GeO8Ti3 (space group P2/m); DFT (r2SCAN); ρ_calc: 4.675 g/cm³; average nearest-neighbour interatomic distance: 1.922 Å; a: 4.560 Å; b-axis lattice constant: 2.935 Å; lattice parameter c: 9.134 Å; conventional-cell β: 90.26 degrees
La2O6SnTi (space group P21/c); hybrid DFT (HSE06); ρ_calc: 6.276 g/cm³; average nearest-neighbour interatomic distance: 2.093 Å; a: 5.663 Å; b-axis lattice constant: 6.064 Å; lattice parameter c: 10.05 Å; conventional-cell β: 124.0 degrees
AlAu2 (space group Cmmm); DFT (r2SCAN); ρ_calc: 14.09 g/cm³; average nearest-neighbour interatomic distance: 2.735 Å; a: 4.324 Å; b-axis lattice constant: 12.88 Å; lattice parameter c: 3.563 Å; average distance from the Au site to its 12 nearest neighbors: 2.889 Å
AgCl2Cu (space group P-4m2); DFT (PBEsol); ρ_calc: 4.663 g/cm³; average nearest-neighbour interatomic distance: 2.357 Å; a: 3.802 Å; lattice parameter c: 5.970 Å; average distance from the Cu site to its 4 nearest neighbors: 2.291 Å
HfMo3N4 (space group I4/mmm); DFT (r2SCAN); ρ_calc: 10.35 g/cm³; average nearest-neighbour interatomic distance: 2.167 Å; a: 4.391 Å; lattice parameter c: 8.697 Å; average distance from the Mo site to its 6 nearest neighbors: 2.186 Å
Cl4FLi5 (space group R-3m); hybrid DFT (HSE06); ρ_calc: 2.170 g/cm³; average nearest-neighbour interatomic distance: 2.446 Å; a: 3.496 Å; lattice parameter c: 42.39 Å; average distance from the Cl site to its 6 nearest neighbors: 2.510 Å
MgO3Sn (space group R32); DFT (r2SCAN); ρ_calc: 5.640 g/cm³; average nearest-neighbour interatomic distance: 2.041 Å; a: 5.240 Å; lattice parameter c: 14.19 Å; average distance from the Sn site to its 6 nearest neighbors: 2.086 Å
Ag8NbV (space group Cmmm); DFT (r2SCAN); ρ_calc: 9.923 g/cm³; average nearest-neighbour interatomic distance: 2.788 Å; a: 3.995 Å; b-axis lattice constant: 21.68 Å; lattice parameter c: 3.892 Å; average distance from the Ag site to its 12 nearest neighbors: 2.885 Å
NaAgGa2S4 (space group I-42m); DFT (r2SCAN); ρ_calc: 3.741 g/cm³; average nearest-neighbour interatomic distance: 2.378 Å; a: 5.272 Å; lattice parameter c: 12.73 Å; average distance from the Na site to its 4 nearest neighbors: 2.654 Å
Ba4CaTe5 (space group I4/mmm); hybrid DFT (HSE06); ρ_calc: 4.890 g/cm³; average nearest-neighbour interatomic distance: 3.377 Å; a: 4.914 Å; lattice parameter c: 34.52 Å; average distance from the Ba site to its 6 nearest neighbors: 3.484 Å
Zn4VPN6 (space group Cm); hybrid DFT (HSE06); ρ_calc: 5.373 g/cm³; average nearest-neighbour interatomic distance: 1.791 Å; a: 5.496 Å; b-axis lattice constant: 9.381 Å; lattice parameter c: 5.125 Å; conventional-cell β: 90.21 degrees
MoSc3 (space group Immm); DFT (r2SCAN); ρ_calc: 4.598 g/cm³; average nearest-neighbour interatomic distance: 2.888 Å; a: 4.070 Å; b-axis lattice constant: 4.819 Å; lattice parameter c: 8.501 Å; average distance from the Sc site to its 14 nearest neighbors: 3.240 Å
Ta5Cr (space group P-3m1); DFT (r2SCAN); ρ_calc: 15.59 g/cm³; average nearest-neighbour interatomic distance: 2.775 Å; a: 4.569 Å; lattice parameter c: 5.636 Å; average distance from the Cr site to its 8 nearest neighbors: 2.784 Å
Ag6P2O6SeS (space group R3); DFT (r2SCAN); ρ_calc: 5.623 g/cm³; average nearest-neighbour interatomic distance: 1.900 Å; a: 8.720 Å; lattice parameter c: 12.32 Å; first-shell ⟨d⟩ at the P site: 2.238 Å
Co2NiSn2 (space group P3m1); DFT (r2SCAN); ρ_calc: 9.101 g/cm³; average nearest-neighbour interatomic distance: 2.463 Å; a: 4.148 Å; lattice parameter c: 5.068 Å; first-shell ⟨d⟩ at the Sn site: 2.634 Å
Mo2S3Te3Zr (space group P3m1); rVV10; ρ_calc: 5.925 g/cm³; average nearest-neighbour interatomic distance: 2.646 Å; a: 3.576 Å; lattice parameter c: 19.29 Å; average distance from the Mo site to its 6 nearest neighbors: 2.639 Å
GaIO6Ra (space group P312); DFT (r2SCAN); ρ_calc: 6.184 g/cm³; average nearest-neighbour interatomic distance: 1.999 Å; a: 5.179 Å; lattice parameter c: 5.996 Å; average distance from the Ga site to its 6 nearest neighbors: 1.991 Å
AsCuSr (space group P63/mmc); DFT (r2SCAN); ρ_calc: 5.598 g/cm³; average nearest-neighbour interatomic distance: 2.722 Å; a: 4.250 Å; lattice parameter c: 8.575 Å; average distance from the Cu site to its 3 nearest neighbors: 2.454 Å; vs experimental value: a = 4.273 Å (X-ray diffraction)
Ba4ClIN2 (space group R-3m); DFT (r2SCAN); ρ_calc: 5.153 g/cm³; average nearest-neighbour interatomic distance: 2.977 Å; a: 4.156 Å; lattice parameter c: 47.81 Å; average distance from the Ba site to its 3 nearest neighbors: 2.807 Å
S2Se5TeZr4 (space group P3m1); r2SCAN+rVV10; ρ_calc: 5.152 g/cm³; average nearest-neighbour interatomic distance: 2.667 Å; a: 3.780 Å; lattice parameter c: 24.78 Å; average distance from the Zr site to its 6 nearest neighbors: 2.687 Å
AgK2O4Sb (space group I-4); DFT (r2SCAN); ρ_calc: 4.240 g/cm³; average nearest-neighbour interatomic distance: 2.171 Å; a: 6.342 Å; lattice parameter c: 7.240 Å; average distance from the Ag site to its 4 nearest neighbors: 2.326 Å
Ge2Ni3Pd (space group P4mm); DFT (r2SCAN); ρ_calc: 9.202 g/cm³; average nearest-neighbour interatomic distance: 2.357 Å; a: 3.557 Å; lattice parameter c: 6.100 Å; average distance from the Pd site to its 13 nearest neighbors: 2.798 Å
AlMgO4Sc (space group Imma); DFT (r2SCAN); ρ_calc: 3.549 g/cm³; average nearest-neighbour interatomic distance: 1.960 Å; a: 5.860 Å; b-axis lattice constant: 6.065 Å; lattice parameter c: 8.437 Å; mean Al–neighbor distance (6 nearest neighbors): 1.952 Å
Ba2Sb (space group I4/mmm); DFT (PBEsol); ρ_calc: 5.364 g/cm³; average nearest-neighbour interatomic distance: 3.518 Å; a: 5.114 Å; lattice parameter c: 18.77 Å; average distance from the Sb site to its 9 nearest neighbors: 3.633 Å; vs experimental value: density = 5.23 g/cm³ (La2Sb type, X-ray diffraction), a = 5.22, c = 18.46 Å (La2Sb type, X-ray diffraction)